First-principles data

At the PET-OMAD-S (machine-learned potential) level, WTi3Si4 (Pmm2) (remark: without LO-TO splitting) shows a highest-frequency Γ mode without LO–TO splitting of 444 cm⁻¹.

According to revPBE, LaYCr2O6 (R3) has a calculated bandgap energy of 1.5 eV.

According to GGA-PBE, calcite-type InBO3 (R-3c) has a second-order elastic constant C33 of 173.8 GPa, a second-order elastic constant C44 of 61.33 GPa, a Hill-averaged Poisson ratio of 0.303, a longitudinal sound speed in the polycrystalline material of 6.718 km/s, a shear sound speed (polycrystalline) of 3.571 km/s and an elastic Debye temperature θD of 536.1 K.

According to GGA-PBE, RuMn3Te8 (R-3) has a calculated bandgap energy of 0.0 eV.

At the PET-OMat-S (machine-learned potential) level, CoNi2B3 (C2/m) shows a V/N of 8 Å³ per atom.

At the GGA-PBEsol level, Cd3In2GeO8 (Cm) (-0.5% biaxial strain in the (001) plane) shows a V/N of 13 Å³ per atom.

According to GGA-PBEsol, ScSbO4 (I-4) has a Hill shear modulus of 5.48 GPa, a Young's modulus E in the Hill approximation of 13.46 GPa, a second-order elastic constant C11 of 22.23 GPa, a second-order elastic constant C12 of -5.09 GPa and a second-order elastic constant C13 of 5.27 GPa.

At the PET-OMAD-S+D3(BJ) (machine-learned potential) level, WMoS2Te2 (P-6m2) shows a lowest optical-branch frequency at the BZ center (negative for an imaginary mode) of 37.40 cm⁻¹.

According to PET-MAD-S 1.6 (machine-learned potential), SnGeSeTe (P4/mmm) has a lowest optical-branch frequency at the BZ center (negative for an imaginary mode) of -121.2 cm⁻¹.

According to PET-OMat-S (machine-learned potential), Zr3Hf (Pm-3m) has a lowest optical-branch frequency at the BZ center (negative for an imaginary mode) of 91.55 cm⁻¹.

At the PBE+U level, RbCoS2O8 (C2/m) shows a V/N of 16 Å³ per atom.

At the r²SCAN level, Na2Mg2CS (P4mm) shows an electron effective mass of 0.21 mₑ.

At the GFN1-xTB (tight binding) level, MnP-type NiSi ((001) biaxial strain, ε = +1%) (remark: doubtful: it relaxed to a cell whose proportions differ from the given one's by over 8%) shows a V/N of 14 Å³ per atom. As measured, unstrained NiSi (Pnma) has a volume of 12.10 Å³/atom (diffraction).

According to DFT-LDA, VHf2NbO8 (Cmm2) has an enthalpy of formation of -3.4 eV atom⁻¹.

According to WC, Y3Sc2InAs6 (P3m1) has a density of states N(E) averaged over approximately EF ± 0.4 eV of 0.197 states/eV per atom.

According to GGA-PBEsol, Fe2Co2PtNi3 (P4mm) has a magnetic moment per atom of 1.4 μB/atom.